- monoclinic Pt3Zn3Sn2 in Pm, sheared by +2.4% between the [010] and [100] axes: DFT (PBEsol) mean density of states in a window of roughly ±0.2 eV centred on EF 0.323 states/eV per atom, energy difference ΔE with respect to the unstrained lattice 1.604 meV per atom, tangential stress 1.270 GPa
- monoclinic HfTi3Si3Ge in Pm: DFT-LDA mean density of states in a window of roughly ±0.2 eV centred on EF 0.290 states/eV per atom
- monoclinic MoCrC2Se2 in P2/m: DFT-LDA mean density of states in a window of roughly ±0.2 eV centred on EF 0.474 states/eV per atom
- hexagonal cadmium antimonide in P63mc: PW91 mean density of states in a window of roughly ±0.2 eV centred on EF 0.523 states/eV per atom, average Fermi velocity 7.018 10⁵ m/s
- trigonal NbHfSTe3 in P3m1, same cell size and shape as NbReSTe3: r2SCAN+rVV10 mean density of states in a window of roughly ±0.2 eV centred on EF 0.696 states/eV per atom
- ReSSe in P63mc: rSCAN mean density of states in a window of roughly ±0.2 eV centred on EF 0.702 states/eV per atom
- Nb2ZrCN2 in I4/mmm: DFT (PBEsol) mean density of states in a window of roughly ±0.2 eV centred on EF 0.410 states/eV per atom, free-carrier plasma energy averaged over all directions 7.375 eV, in-plane Drude plasma frequency 8.373 eV, intraband plasma energy for polarisation parallel to the c axis 4.791 eV, direction-averaged ρλ 7.373 10⁻¹⁶ Ω m², ab-plane ρ × λ 5.945 10⁻¹⁶ Ω m²
- rock-salt ZrN in Fm-3m: TPSS mean density of states in a window of roughly ±0.2 eV centred on EF 0.332 states/eV per atom, average Fermi velocity 10.24 10⁵ m/s, GH 150.7 GPa, E_VRH 378.5 GPa, c11 558.0 GPa, c12 108.8 GPa [experiment: shear modulus 160 GPa, Young's modulus 510 GPa (fcc), C11 471 GPa (295 K, neutron scattering), C12 88 GPa (rock salt)]
- B2 cobalt aluminide in Pm-3m: r2SCAN meta-GGA mean density of states in a window of roughly ±0.2 eV centred on EF 0.362 states/eV per atom, average Fermi velocity 3.232 10⁵ m/s
- hexagonal CoBC in P-6m2: DFT-LDA mean density of states in a window of roughly ±0.2 eV centred on EF 0.998 states/eV per atom, average Fermi velocity 2.018 10⁵ m/s, spin polarization around the Fermi energy -82.67 %, highest spin magnetic moment among all atomic sites 1.372 μ_B
- monoclinic TaW7 in P2/m: revTPSS mean density of states in a window of roughly ±0.2 eV centred on EF 0.395 states/eV per atom
- monoclinic Fe2Co2Pd3Ni in P2/m, -0.8% isotropic strain within the (001) plane: WC mean density of states in a window of roughly ±0.2 eV centred on EF 0.896 states/eV per atom, spin polarization around the Fermi energy -68.58 %, highest spin magnetic moment among all atomic sites 2.948 μ_B